First-principles data

GGA-PBE predicts that Na4Mg2CS2 (P4/mmm) has a cell volume per atom of 21 A^3/atom. PET-OMat-S (machine-learned potential) gives ZrSn2N4 (Pm, monoclinic) a cell volume per atom of 17 A^3/atom. LDA predicts that TlInNP (R3m, rhombohedral) has a cell volume per atom of 21 A^3/atom. rev-vdW-DF2 gives Ge4SSe3 (Pm, monoclinic) a cell volume per atom of 23 A^3/atom. LDA gives Al3NPSb (Cm) (+1% uniaxial strain along [100]) a cell volume per atom of 18 A^3/atom. GGA-PBE predicts that MgZnSe2 (Cm, monoclinic) (under uniaxial strain of +1.2% in the [001] direction) has a cell volume per atom of 26 A^3/atom. LDA gives Ge2Si (C2/m, monoclinic) (under 8 GPa pressure) a cell volume per atom of 19 A^3/atom. GGA-PBEsol gives LuIn3 (Pm-3m, cubic) ((001)-plane biaxial strain: -1.2%) a cell volume per atom of 23 A^3/atom. Measurements on unstrained LuIn3 (Pm-3m) find a volume of 23.59 Å³/atom (diffraction).